Calculated properties

According to GGA-PBE, the (110) facet of ZrMoSi (space group Fmmm, orthorhombic) (8.8 Å thick layer) has a work function of 3.81 eV.
According to SevenNet-l3i5+D3(BJ) (machine-learned potential), a neutral sulfur-on-selenium antisite defect (site 2 of 3) in In2SeS (space group Cm, monoclinic) (36-atom supercell, elemental reference states) has a ΔE_f of -0.26 eV.
According to GGA-PBE, a neutral Se vacancy in 2H-WSe2 (space group P63/mmc) (24-atom cell, Se-rich) (remark: doubtful: it includes the strain energy of another functional's geometry) has a ΔE_f of 2.82 eV.
According to GGA-PBE, a neutral cadmium-site vacancy in CdFeO2 (space group R-3m, rhombohedral) (28-site supercell) has an average outward breathing displacement of the defect's nearest neighbours of 0.126 angstrom and a maximum host-atom displacement Δr_max of 0.133 angstrom.
According to HSE, GaAl2N3 (space group P3m1, trigonal) has a theoretical largest energy gap near the Fermi level of 4.499 eV and a theoretical energy gap between occupied and unoccupied states of 4.499 eV. As measured, GaAl2N3 (alloy, P63mc) has a band gap of 4.87 eV (film, optical transmittance and reflectance).
According to r²SCAN, Sc6AlInN8 (space group P2) has a theoretical density of 4.827 g/cc, an average nearest-neighbor distance ⟨d_NN⟩ of 2.196 angstrom, an a-axis lattice constant of 5.472 angstrom, a cell parameter along the b axis of 6.349 angstrom, a lattice constant c of 5.496 angstrom and a β (conventional cell) of 109.3 °.
According to PBE+D3(BJ), In2PBr (space group Pmn2_1, orthorhombic) has an a-axis lattice constant of 3.853 angstrom, a cell parameter along the b axis of 11.14 angstrom, a lattice constant c of 5.476 angstrom, a theoretical density of 4.810 g/cc, an average nearest-neighbor distance ⟨d_NN⟩ of 2.662 angstrom and a mean interlayer spacing ⟨d⟩ of 11.14 angstrom.
At the PET-MAD-S 1.6 (machine-learned potential) level, the (11-20) facet of Sn2CGe (space group R3m, rhombohedral) (5.8 Å thick layer) shows a surface energy per unit area of 0.56 J/m^2.
According to GGA-PBEsol, the (11-20) facet of CuPt-ordered Ga2AsSb (space group R3m, rhombohedral) (4.2 Å thick layer) has an ionization potential of 5.03 eV.
According to GGA-PBEsol, a neutral niobium-site vacancy (site 2 of 2) in Ti4Nb3Al9 (space group P4/mmm, tetragonal) (32-site supercell) has a density of states N(E) averaged over approximately E_F ± 0.4 eV of 0.668 states/eV per atom.
At the GGA-PBEsol level, In4GaPAs4 (space group I-4m2) shows a softest optical mode frequency at q = 0 (negative if unstable) of 40.20 cm⁻¹.
According to revPBE+D3(BJ), InTe (space group Fm-3m) has an atomic volume of 29.1 A^3/atom. Experiment gives it a volume of 29.22 Å³/atom (diffraction).